Calculated properties

[DFT-r2SCAN] tantalum pentoxide in Pmmn, (001)-plane biaxial strain: +4.5%: cell volume per atom = 14.9 A^3/atom; vs experimental value: unstrained Ta2O5 (Pmmm): volume 12.73 Å³/atom (diffraction)